Computed values

[optB88-vdW] LuAuSn [F-43m]: V/N = 24.6 A^3/atom; vs measured: volume 23.58 Å³/atom (diffraction)
[DFT-PBEsol] KAg2PS4 [I-42m]: V/N = 21.9 A^3/atom; vs measured: volume 22.56 Å³/atom (diffraction)
[DFT-PBE] hexagonal ordered Ta₀.₅Nb₀.₅C [#187], uniaxial [112̄0] strain of +2%: V/N = 13.2 A^3/atom
[DFT (LDA)] rhombohedral GeGa₂Te₄ [#166], under 4.5 GPa pressure: V/N = 23.7 A^3/atom